{"compound": "(100)-oriented Ni2 Pd1 Ti2 surface", "space_group": "#127", "system": "6.7-Å-thick slab", "method": "AM05", "remark": "doubtful: it includes the strain energy of another functional's geometry", "surface energy [J/m²]": 2.62}
{"compound": "rock-salt LaSe", "space_group": "#225", "method": "r2SCAN+D3(BJ)-ATM", "volume [Å³ per atom]": 28.1, "measured": "volume 27.65 Å³/atom (diffraction)"}
{"compound": "Au2 Ba5 Rh1", "space_group": "#55", "method": "GGA-PBEsol", "elastic Debye temperature [K]": 124.6}
{"compound": "B2 Ir2 Sr1", "space_group": "#70", "system": "neutral V_Ir, 30 atoms per supercell, pure elements as reference", "method": "optB86b-vdW", "remark": "doubtful: it includes the strain energy of another functional's geometry", "formation energy [eV]": 3.00}